First-principles data

According to PBE0@PBE, a (112̄0) slab of sodium yttrium sulfide (NaYS₂) in R3̄m (8.0 Å film) has a computed lowest direct band-gap energy E_dir of 4.366 eV.

At the WC level, the (001) surface of rock-salt ZrC in Fm-3m (7.1 Å film) shows a WF of 3.89 eV. As measured, ZrC (Fm-3m) has a work function of 3.9 eV.

According to r²SCAN+D3(BJ), chlorine substituting for sulfur (site 1 of 7) in NbS₇SeW₃ in P3m1 (1 in 21) has a unit-cell parameter a of 3.220 Å, a c-axis length of 24.84 Å, a mean dopant-site bond length (CN = 3) of 2.519 Å and a relative change in volume per atom of 0.019 %.

According to LDA, InSSe₃Zn₃ in P4/mmm (remark: doubtful: the cell and its end members may not have kept one structure) has an alloy formation enthalpy from the Pm3̄m parent compounds In₄Se₃S and Zn₄Se₃S of -6.868 meV atom⁻¹.

According to rev-vdW-DF2, a 2D slab of orthorhombic germanium monosulfide (2 layers) has a conduction band minimum below the vacuum level of 3.68 eV. In the lab, GeS (Pnma) shows an electron affinity of 4.11 eV (photoemission ionisation energy minus band gap).

At the PBE level, IrSi₂Ti in Pmn2₁ (remark: doubtful: it includes the strain energy of another functional's geometry) shows a ΔEf of -0.58 eV per atom.

According to PBE+D3(BJ), a 2D slab of ordered W₀.₅Mo₀.₅Se₂ in Pmma (4 layers) has a nearest-neighbor distance averaged over all atoms of 2.530 Å, a distance between the outermost atomic planes of 22.55 Å and an avg. interlayer spacing of 6.395 Å.

According to PBE+D3(BJ), Br₂CuGaI₂ in C2/m has a volumetric mass density of 5.474 g/cm³, a nearest-neighbor distance averaged over all atoms of 2.694 Å, a unit-cell parameter a of 12.92 Å, a lattice parameter b of 3.886 Å, a c-axis length of 6.714 Å and an angle β between the conventional lattice vectors a and c of 100.3 deg.

According to PBEsol, the (010) ordered W₀.₇₅Mo₀.₂₅Si₂ surface in Cmmm (3.9 Å film) has a DOS within ~0.2 eV of EF of 1.089 states/eV per atom.

At the PET-OMat-S (machine-learned potential) level, a neutral nitrogen interstitial in alpha-C₂N₃Rb (24-atom cell, from the pure elements) shows an energy of formation of 2.36 eV.

At the PBEsol level, Al₃CoNi₂ in P3̄m1 shows a unit-cell parameter a of 4.031 Å and a c-axis length of 4.942 Å.

At the PBE level, a neutral phosphorus-site vacancy (site 4 of 6) in triclinic ruthenium tetraphosphide (30-atom cell) shows a mean radial shift ⟨Δr⟩ of the defect's first neighbours (negative if inward) of 0.000 Å and a greatest distance moved by any host atom of 0.299 Å.

At the r2SCAN level, carbon substituting for boron (site 2 of 3) in molybdenum diboride (MoB₂) in P6₃/mmc (12.5% C) shows a DOS within ~0.4 eV of EF of 0.399 states/eV per atom.

At the MACE-MPA-0 (machine-learned potential) level, HfLa₂O₇Ti in Imma shows a volume per atom of 13.7 Å3/atom.

At the SCAN level, the (001) ordered Hf₀.₅Zr₀.₅O₂ surface in P2₁/c (10.8 Å film) shows a conduction band minimum below the vacuum level of 2.82 eV.

According to LDA, TiCrV2O8 in C2/m (remark: doubtful: the cell and its end members may not have kept one structure) has an alloy formation enthalpy from the Cmcm parent compounds CrVO₄ and TiVO₄ of -6.285 meV atom⁻¹.

At the PBE level, the (101) CoNiSi₄ surface in P4/mmm (6.2 Å film) (remark: doubtful: it includes the strain energy of another functional's geometry) shows a surface energy γ of 1.24 J/m².

At the r²SCAN+D3(BJ) level, In₃PSb₂ in P3m1 shows a ΔEf of -0.21 eV per atom.

According to HSE06, LaO₆ScY₂ in R3 has a computed electronic band gap of 5.89 eV.

At the PBEsol level, C₂GeSi₂Sn in Cm shows a DOS within ~0.4 eV of EF of 0.233 states/eV per atom.

At the PBEsol level, rock-salt ZrN in Fm-3m (remark: doubtful: it includes the strain energy of another functional's geometry) shows a ΔEf of -1.96 eV per atom. Experimentally, ZrN (Fm-3m) has a formation enthalpy of -87 kcal/mol (298 K).

At the PBE+D3(BJ) level, vanadium substituting for molybdenum (site 3 of 3) in Mo₃S₇TeW in P3m1 (1 in 9) shows a computed occupied-unoccupied gap of 0.000 eV.

At the LDA level, Ag₅Mg₃ in C222 shows a DOS within ~0.4 eV of EF of 0.279 states/eV per atom.

At the PBEsol level, the (010) AlGaIn₂P₄ surface in Cm (6.0 Å film) shows a surface energy γ of 0.84 J/m².

According to r2SCAN, neutral hydrogen at an interstitial site in AlInS₃ in R3c (30-atom cell, from the pure elements) has an energy of formation of 1.75 eV.

According to r2SCAN, a neutral niobium-site vacancy in K₂NbO₆Ta in Fm3̄m (40-atom cell) has a total magnetic moment per cell of 5 Bohr magnetons and a largest single-site spin moment (m_max) of 0.529 Bohr magnetons.

At the MACE-MPA-0 (machine-learned potential) level, Pb substituting for Al (site 2 of 3) in GaAlP2 in P3m1 (1 in 9) shows an energy of substitution of 2.39 eV.

At the PBE level, a (112̄0) slab of cesium hexafluoroantimonate (CsSbF₆) in R3̄ (7.6 Å film) shows a conduction band minimum below the vacuum level of 3.83 eV.

At the PBE level, AlCo₂Ni in I4/mmm shows a ΔEf of -0.25 eV per atom.

At the PBEsol level, BaCa₂OPb in P4/mmm shows a ΔEf of -1.47 eV per atom.

According to PBE, GeNi₂SiSr₂ in Pmm2 has a DOS within ~0.4 eV of EF of 0.800 states/eV per atom.

According to PBE, a (112̄0) slab of zinc tin arsenide (ZnSnAs₂) in P3m1 (6.3 Å film) has an ionisation energy of 5.07 eV.